Calculated properties

When Al2O11Te4 (P1, #1) is calculated with r2SCAN+D4, the mean atomic volume is 16.2 Å3/atom. When S2Sb (C2/m, #12) is calculated with rev-vdW-DF2, the mean atomic volume is 23.6 Å3/atom. When Cu2SSiTe3Zn (Cm, #8) is calculated with DFT-HSE06, the computed smallest valence-to-conduction band separation at the same k-point is 1.31 eV, the density ρ is 5.38 g/cc and the decomposition energy ΔE_d (compound minus competing phases) is 34 meV atom⁻¹. When BeCdS2 (I-42d, #122) is calculated with HSE06 with spin-orbit coupling where it matters, at 300 K, the hole density-of-states effective mass (HSE06) is 0.91 m₀. When ilmenite-type GeMgO3 (R-3, #148) is calculated with DFT-r2SCAN, the elongation ratio of the Wulff shape is 1, the particle flatness (Wulff model) is 1.29, the Wulff area fraction of the main facet family is 23 %, the ⟨γ⟩_Wulff is 1.411 J/m2, the nanoparticle formation energy (size 5 nm) is -2.235 eV/atom and the sphericity (Wulff construction) is 0.95. We ran DFT-r2SCAN on Rh2Si (I4/mcm, #140) and found that its mean atomic volume is 13.2 Å3/atom. When AgHf8O32Zr7 (P1, #1) is calculated with DFT-HSE06, the computed bandgap energy is 1.68 eV. When the (21-34) surface of Sm3TmO6 (R-3) is calculated with G0W0 from r2SCAN, with the vacuum from r2SCAN (remark: 4f levels left out), the G₀W₀ ionisation potential (IP) is 6.41 eV and the electron affinity χ at the G_0W_0 level is 0.30 eV. When the C5Ti8 (01-12) surface (R-3m, #166) is calculated with DFT-r2SCAN, the surface energy per unit area is 2.08 J/m2. Experiment gives O3W (P21/c) a volume of 13.22 Å³/atom (diffraction). When O3W (Pnma, #62) is calculated with DFT-HSE06, the mean atomic volume is 13.8 Å3/atom. When the Co4GaRu (11-2) surface (C2/m, #12) is calculated with RPBE (remark: relaxed again to a b axis 24% longer than its try's), the E_ads(O) from RPBE is -0.17 eV. When Ga2SiTe (I-42d, #122) is calculated with HSE06's gap, shifted by Allen-Heine-Cardona theory (r2SCAN) and a learned potential's expansion (of a structure that only it relaxed), the E_g (300 K, r2SCAN phonons) is 1.31 eV. We ran DFT-r2SCAN on the (100) surface of RhGa5 (I4/mcm) and found that its work function Φ is 4.22 eV. We ran DFT-r2SCAN on IrPPr (I41md, #109) and found that its mean atomic volume is 20.2 Å3/atom. We ran r2SCAN+rVV10 on neutral V_Te in ordered Hg0.2Cd0.8Te (R3m, #160) and found that its total magnetic moment change ΔM upon vacancy formation is 0.00 μ_B. We ran DFT-r2SCAN on the (201) surface of CuAu6Zn2 (P42/mnm) and found that its surface energy per unit area is 0.99 J/m2.